{"formula": "rhombohedral AlLaO3", "sg": "R-3c, no. 167", "case": "-0.8% (0001) biaxial strain", "experiment": "unstrained AlLaO3 (R-3c): volume 10.85 Å³/atom (diffraction)", "xc": "PET-OMat-S (machine-learned potential)", "volume [Å³ per atom]": 11}
{"formula": "ordered ZnS0.6Se0.4", "sg": "I-4m2, no. 119", "xc": "PBEsol", "volume [Å³ per atom]": 20}
{"formula": "NbSe2Te2Zr", "sg": "P2/m, no. 10", "xc": "PBE", "volume [Å³ per atom]": 28}
{"formula": "ordered Cd0.5Hg0.5Se0.5Te0.5", "sg": "P3m1, no. 156", "xc": "PET-OMat-S (machine-learned potential)", "volume [Å³ per atom]": 33}
{"formula": "ordered In0.2Ga0.8P", "sg": "I-4m2, no. 119", "xc": "PET-OMat-S (machine-learned potential)", "volume [Å³ per atom]": 22}
{"formula": "NbP", "sg": "P-6m2, no. 187", "xc": "PBE+rVV10L", "volume [Å³ per atom]": 16}
{"formula": "AlN4Y3", "sg": "Pm, no. 6", "xc": "PBEsol", "volume [Å³ per atom]": 15}
{"formula": "La4O12Ti3", "sg": "R-3, no. 148", "experiment": "volume 12.33 Å³/atom (diffraction)", "xc": "PBE", "volume [Å³ per atom]": 13}